Simulation summary

## InGaSeTe in No. 46, -1.2% biaxial strain in the (001) plane
r2SCAN results
first-shell Te bond distance (max.): 2.826 angstrom
strain perpendicular to the (001) plane: 1.542 %

## fluorite-type PtAl2 in Fm-3m
PBEsol results
bulk modulus K: 137 GPa

## WCu in R-3m
PBE results
atomic volume: 14.4 A^3/atom

## Ag$_3$Zn intermetallic in No. 221, on the lattice of Pt3Zn
PET-OMat-S (machine-learned potential) results
lowest zone-center optical phonon frequency (negative if imaginary): 129.2 cm-1

## In$_2$SbAs in No. 115, +1% biaxial strain in the (001) plane
PBEsol results
elastic strain energy: 0.886 meV per atom
average of the two in-plane principal stresses (tension taken as positive): 0.567 GPa

## magnesium zinc oxide MgZnO$_2$ in No. 156, +1.5% biaxial strain in the (0001) plane
vdW-DF-C09 results
calculated min. direct gap: 1.838 eV
measured: MgZnO2 (alloy, P63mc): band gap = 4.5 eV (film)

## iron niobium selenide FeNbSe$_4$ in No. 187, -0.75% uniaxial strain along [11-20]
rev-vdW-DF2 results
c-axis length: 12.25 angstrom
crystal density: 6.367 g cm⁻³
average distance from each atom to its closest neighbor: 2.506 angstrom
shortest Fe–neighbor distance in the first coordination shell: 2.421 angstrom
first-shell Fe bond distance (max.): 2.426 angstrom
mean ε$_{trans}$: 0.184 %

## CdHgSTe in P3m1
PBE results
cell length a: 4.465 angstrom
c-axis length: 7.303 angstrom
crystal density: 6.225 g cm⁻³
average distance from each atom to its closest neighbor: 2.654 angstrom